Computed values

| Crystal | Space group | Theory | Result | experiment |
|---|---|---|---|---|
| beta-SnF2 | P212121, #19 | r²SCAN+rVV10 | bulk modulus B0 20 GPa | SnF2 (monoclinic, C2/c): bulk modulus 17.19 GPa (single crystal, 293 K, adiabatic, Hill average of single-crystal constants, ultrasonic pulse) |
| Zn2Si2BN5 | P21, #4 | DFT (r2SCAN) | calculated lowest direct bandgap 4.40 eV | - |
| K2CuAs | Cmcm | r²SCAN with spin-orbit coupling | E_inv (r2SCAN, negative for inverted bands) 1.46 eV | - |
| MgGa | P4/mmm, #123 | DFT-PBE | formation enthalpy -0.14 eV atom⁻¹ | MgGa (I41/a): formation enthalpy -21.07 kJ/mol, or -0.1092 eV/atom (derived from measured fusion and liquid mixing enthalpies, fusion and mixing calorimetry) |
| MgAl2S4 | I-42d, #122 | DFT (r2SCAN) | V/N 20.7 A^3/atom | MgAl2S4 (Pnma): volume 19.10 Å³/atom (diffraction) |
| KY2CuS4 | C2/m, #12 | DFT (r2SCAN) | ρ_calc 3.69 g/cm^3; cohesion energy 4.98 eV atom⁻¹; D(EF) 0.043 per eV per atom | - |
| KBa2LaS4 | Cmmm, #65 | r²SCAN+rVV10 | calculated electronic band gap 2.64 eV | - |
| LiMnTe2 | P3121, #152 | DFT (r2SCAN) | maximum local magnetic moment 4.38 μ_B; saturation magnetic polarisation Js 0.49 T; Fermi-level spin polarization magnitude 97 %; energy of the lowest non-ferromagnetic order relative to the ferromagnetic state 51.1 meV per magnetic atom | - |